Computed values

GGA-PBEsol run on Cd3F2Br4 (space group I4/mmm) finished: mean atomic volume = 30 Å^3/atom
PET-OMat-S (machine-learned potential) run on LiCoAs (space group P4/nmm) finished: mean atomic volume = 14 Å^3/atom
LDA run on zinc-blende SiSn finished: mean atomic volume = 26 Å^3/atom
r²SCAN run on KRbSr2Cl6 (space group Cmmm) finished: mean atomic volume = 34 Å^3/atom
PBE+D3(BJ) run on 1T-TiSe2 finished: mean atomic volume = 21 Å^3/atom [measured: volume 21.60 Å³/atom (diffraction)]
GGA-PBEsol run on CaAs2O6 (space group P-31m) finished: mean atomic volume = 12 Å^3/atom
PET-OMat-S (machine-learned potential) run on Mn (space group Fm-3m) finished: mean atomic volume = 11 Å^3/atom [measured: Mn (I-43m): volume 12.20 Å³/atom (diffraction)]
GGA-PBEsol run on Al7InGa2As4Sb6 (space group Pm) finished: mean atomic volume = 27 Å^3/atom
PET-OMAD-S (machine-learned potential) run on Pb2SSe (space group R-3m) finished: mean atomic volume = 27 Å^3/atom
GGA-PBEsol run on InGa5Al2P6Sb2 (space group Pm) finished: mean atomic volume = 23 Å^3/atom
GGA-PBEsol run on KNaBi8O12I2 (space group Immm) finished: mean atomic volume = 25 Å^3/atom
SevenNet-0 (machine-learned potential) run on NaLaZr2O6 (space group Imm2) finished: mean atomic volume = 14 Å^3/atom